DFT results

Task: estimate the r2SCAN+rVV10 result for Cd<sub>4</sub>OS<sub>3</sub> (space group Pmn2<sub>1</sub>).
Answer: net magnetization 0.0 μB/atom

Q: What does DFT (r2SCAN) give for Li<sub>2</sub>CuO<sub>2</sub> (space group C2/m)?
A: The atomic volume is 9 A^3/atom.
Measurements on Li2CuO2 (Immm) find a volume of 9.85 Å³/atom (diffraction).

Q: What does r2SCAN+rVV10 give for the (010) face of NaPb<sub>2</sub>Se<sub>3</sub> (space group Immm)?
A: The surface energy σ is 0.4 J/m2.

Q: What does DFT (r2SCAN) give for PuCuAl (space group Imma)?
A: The maximum magnetic moment on an individual atom is 5.05 μ_B, the μ<sub>0M</sub> is 0.00 T, the absolute value of the spin polarization at E<sub>F</sub> is 0.00 % and the energy gain of the FM state over the most stable alternative spin configuration is -31 meV per magnetic atom.